Simulation summary

| crystal | symmetry | system | method | remark | result | measured |
|---|---|---|---|---|---|---|
| CSi3 | R3m | - | PW91 | - | D(EF) 0.211 states/eV per atom; average vF 7.965 10⁵ m/s | - |
| IrMoO4 | Cmmm | - | LDA | not the ground state | D(EF) 0.514 states/eV per atom; largest atomic spin magnetic moment 0.001 Bohr magnetons | - |
| Ba2FeHgS4 | P4/mmm | - | PBEsol | - | D(EF) 0.310 states/eV per atom; spin polarisation in the vicinity of the Fermi level -75.28 %; GH 12.02 GPa; Hill Young's modulus EH 32.58 GPa; c11 86.46 GPa; c12 28.57 GPa | - |
| CCoMgNi2 | P4/mmm | - | PBE | - | D(EF) 0.667 states/eV per atom | - |
| CNTi2 | P4/mmm | - | PBE | - | D(EF) 0.326 states/eV per atom; average vF 5.893 10⁵ m/s | - |
| Ge2H6Zn | I4/mmm | - | r2SCAN | - | D(EF) 0.114 states/eV per atom | - |
| MnTe | Fm-3m | - | PBEsol | not the ground state | D(EF) 0.752 states/eV per atom; average vF 5.184 10⁵ m/s; spin polarisation in the vicinity of the Fermi level -37.55 %; largest atomic spin magnetic moment 3.892 Bohr magnetons | MnTe (P63/mmc): ordered moment 4.35 μB (single crystal, for Mn, single-crystal neutron diffraction at 90 K) |
| C2VZr | P4/mmm | (001) plane strained biaxially by +1.5% | PBE | - | D(EF) 0.518 states/eV per atom; average vF 3.800 10⁵ m/s; strain energy per atom 7.912 meV atom⁻¹; average in-plane stress (tensile positive) 7.585 GPa | - |
| CdCu3O4 | Pm | (001) plane strained biaxially by +3.6% | PBEsol | - | D(EF) 0.666 states/eV per atom; average in-plane stress (tensile positive) 4.196 GPa | - |
| As2Ba2Pb | Cmc2_1 | lattice fixed to that of Ba2CdAs2 | PBEsol | - | D(EF) 0.158 states/eV per atom | - |
| ZrHfC2 | P4/mmm | - | r2SCAN | - | D(EF) 0.118 states/eV per atom; GH 182.3 GPa; Hill Young's modulus EH 435.6 GPa; c11 477.7 GPa; c12 127.0 GPa; c13 109.3 GPa | - |
| MoReTe4 | P-6m2 | P = 1.5 GPa | PBE | doubtful: the k-mesh, or the interpolation on it, may be too coarse | D(EF) 0.599 states/eV per atom; spin polarisation in the vicinity of the Fermi level 43.43 % | - |
| AlCu2Fe2In | P-6m2 | P = 10 GPa | PBEsol | - | D(EF) 0.988 states/eV per atom; spin polarisation in the vicinity of the Fermi level -64.19 %; largest atomic spin magnetic moment 2.164 Bohr magnetons | - |
| Ge2Ni3SiTi3 | P-62m | - | revPBE | - | D(EF) 0.667 states/eV per atom | - |
| C15 TaV2 | - | - | RPBE | - | D(EF) 1.918 states/eV per atom | - |
| HgMoTa2 | Fm-3m | - | LDA | doubtful | D(EF) 0.281 states/eV per atom; average vF 2.462 10⁵ m/s | - |
| GePb | F-43m | P = 4 GPa | PBEsol | - | D(EF) 0.133 states/eV per atom | - |
| BNi6Si2 | P-62m | - | PBE | - | D(EF) 0.471 states/eV per atom | - |
| 1T-PtSe2 | - | - | vdW-DF-cx | - | D(EF) 0.240 states/eV per atom; average vF 3.533 10⁵ m/s; GH 32.73 GPa; Hill Young's modulus EH 82.81 GPa; c11 170.1 GPa; c12 61.31 GPa | - |
| Ge4Ni3Pd | Pm | P = 15 GPa | r2SCAN | - | D(EF) 0.227 states/eV per atom | - |
| bcc Fe | Im-3m | uniaxial [110] strain of +0.75% | SCAN | - | D(EF) 0.923 states/eV per atom; average vF 3.944 10⁵ m/s; spin polarisation in the vicinity of the Fermi level -52.77 %; largest atomic spin magnetic moment 2.536 Bohr magnetons | unstrained Fe (Im-3m): ordered moment 2.18 μB (for Fe, net of 3d and 4s parts, neutron diffraction) |
| NaCl-type MoN | - | - | LDA | - | D(EF) 0.831 states/eV per atom; average vF 6.225 10⁵ m/s | - |
| Ga2NiRu | P4/mmm | strained +3% in shear between [100] and [001] | PBEsol | - | D(EF) 0.339 states/eV per atom; average vF 5.512 10⁵ m/s | - |
| CuO4Zn3 | P3m1 | - | BLYP | - | D(EF) 0.439 states/eV per atom; spin polarisation in the vicinity of the Fermi level -23.05 %; largest atomic spin magnetic moment 0.115 Bohr magnetons | - |
| CePd2Si2 | I4/mmm | (001) plane strained biaxially by -2.4% | PBEsol | - | D(EF) 1.206 states/eV per atom; strain energy per atom 10.85 meV atom⁻¹; average in-plane stress (tensile positive) -4.258 GPa | - |
| Pd2HgAg | C2/m | - | r2SCAN | - | D(EF) 0.446 states/eV per atom | - |
| BCoN2 | P-6m2 | - | LDA | doubtful: it relaxed to a cell whose proportions differ from the given one's by over 8% | D(EF) 0.393 states/eV per atom; average vF 5.596 10⁵ m/s | - |
| CSi2 | C2/m | - | PBEsol | - | D(EF) 0.196 states/eV per atom | - |
| TiGeSe4 | P2/m | - | rVV10 | - | D(EF) 0.348 states/eV per atom; GH 14.49 GPa; Hill Young's modulus EH 38.61 GPa | - |
| face-centered cubic Au | - | - | WC+SOC | - | D(EF) 0.312 states/eV per atom; average vF 12.59 10⁵ m/s | - |
| Co3Ni2Pd5 | Cmmm | lattice fixed to that of Fe5Co3Ni2 | revPBE | - | D(EF) 1.245 states/eV per atom; spin polarisation in the vicinity of the Fermi level -74.01 %; largest atomic spin magnetic moment 1.926 Bohr magnetons | - |
| CuH3Zn | Pm-3m | P = 12 GPa | PBE | - | D(EF) 0.213 states/eV per atom | - |